According to vdW-DF-cx, a (100)-oriented surface of V<sub>2</sub>RhCoGe<sub>2</sub> in Pmn2<sub>1</sub> (film thickness 3.7 Å) has a calculated band-gap energy of 0.00 eV.
Experimentally, Ga0.8In0.2As (alloy, F-43m) has a band gap of 1.13 eV (film, 300 K, direct, epitaxial single crystal on (100) GaAs, n = 1e17 to 1e18 cm-3, electroreflectance). According to WC, a (100)-oriented surface of InGa<sub>4</sub>As<sub>5</sub> in Imm2 (film thickness 4.1 Å) has a calculated band-gap energy of 1.61 eV.
Measurements on WS2 (R3m) find an optical gap of 2.0 eV (nanostructure, 1 layer, 295 K, photoluminescence). At the DFT (LDA) level, a sheet of rhombohedral tungsten disulphide (layer number N = 1) shows a calculated band-gap energy of 1.90 eV.
At the hybrid DFT (HSE06) level, InAlO<sub>3</sub> in R3 shows a calculated band-gap energy of 4.07 eV.
According to HSEsol, a (11-20)-oriented surface of Cd<sub>2</sub>HgSeTe<sub>2</sub> in P3m1 (film thickness 4.5 Å) has a calculated band-gap energy of 2.43 eV.
At the PW91 level, the (10-10) surface of Hf3As2S3 in P-62m (6.2 Å film) shows a calculated band-gap energy of 0.15 eV.
In the lab, bulk SnO2 (rutile, P42/mnm) shows a band gap of 3.7 eV. At the HSEsol level, a (001)-oriented surface of rutile stannic oxide (film thickness 8.1 Å) shows a calculated band-gap energy of 1.93 eV.
According to LDA+U, MgZnAl<sub>4</sub>O<sub>8</sub> in F-43m has a calculated band-gap energy of 4.82 eV.
According to HSE06@PBE, a (100)-oriented surface of NaLaCd<sub>4</sub>P<sub>4</sub> in P2/m (film thickness 14.0 Å) has a calculated band-gap energy of 1.63 eV.
Experimentally, GaS (3-layer polytype, R-3m) has a band gap of 2.55 eV (film, room-temperature photoluminescence). At the PBE+D3(BJ) level, a sheet of gallium(II) sulfide in R-3m (layer number N = 1) shows a calculated band-gap energy of 2.51 eV.
According to DFT (r2SCAN), alpha-caesium lead iodide in Pm-3m has a calculated band-gap energy of 1.71 eV.
At the HSE06@PBE level, a (100)-oriented surface of Zn<sub>2</sub>CdS<sub>3</sub> in Cmc2<sub>1</sub> (film thickness 5.9 Å) shows a calculated band-gap energy of 3.68 eV.
According to hybrid DFT (HSE06), a (100)-oriented surface of GaScO<sub>3</sub> in C2/m (film thickness 12.7 Å) has a calculated band-gap energy of 5.14 eV.
At the DFT-PBE level, a (010)-oriented surface of SnGeO<sub>4</sub> in Cmmm (film thickness 13.1 Å) shows a calculated band-gap energy of 1.00 eV.
In experiments on bulk InN (wurtzite, P63mc), the band gap is 0.7 eV (298 K, approximate). According to PW91, a (11-20)-oriented surface of hexagonal indium(III) nitride (film thickness 5.4 Å) has a calculated band-gap energy of 0.38 eV.
At the HSE06@PBE level, Hf2SnGeO8 in Immm shows a calculated band-gap energy of 3.60 eV.
Experimentally, ZnS (F-43m) has a band gap of 3.6 eV (sphalerite). According to HSE06@PBE, zinc blende ZnS in F-43m has a calculated band-gap energy of 3.31 eV.
According to DFT-PBEsol, K<sub>4</sub>PbO<sub>4</sub> in P-1 has a calculated band-gap energy of 1.79 eV.
At the DFT-PBE level, a (010)-oriented surface of TiPtNiAl<sub>3</sub> in Amm2 (film thickness 7.8 Å) shows a calculated band-gap energy of 0.00 eV.
When bulk BiSbSe2Te (alloy, R-3m) is measured, the band gap is 0.16 eV (300 K, onset of infrared transmittance). According to PBEsol+D3(BJ), a sheet of BiSbSe<sub>2</sub>Te in R3m (layer number N = 1) has a calculated band-gap energy of 0.91 eV.
At the DFT (r2SCAN) level, a (100)-oriented surface of Zr<sub>2</sub>Ti<sub>2</sub>NbN<sub>5</sub> in C2/m (film thickness 13.4 Å) shows a calculated band-gap energy of 0.00 eV.
As measured, In0.5Ga0.5N (alloy, wurtzite, P63mc) has a band gap of 1.75 eV (film, 295 K, optical absorption). According to DFT (r2SCAN), InGaN2 in Pmn21 has a calculated band-gap energy of 0.79 eV.
Experimentally, bulk ZrO2 (P21/c) has a band gap of 5.5 eV. According to HSE06@PBE, a (010)-oriented surface of baddeleyite (zirconium oxide) (film thickness 7.8 Å) has a calculated band-gap energy of 3.53 eV.
At the B3LYP level, a (100)-oriented surface of Sr<sub>2</sub>ZrTiO<sub>6</sub> in I4/m (film thickness 11.2 Å) shows a calculated band-gap energy of 4.90 eV.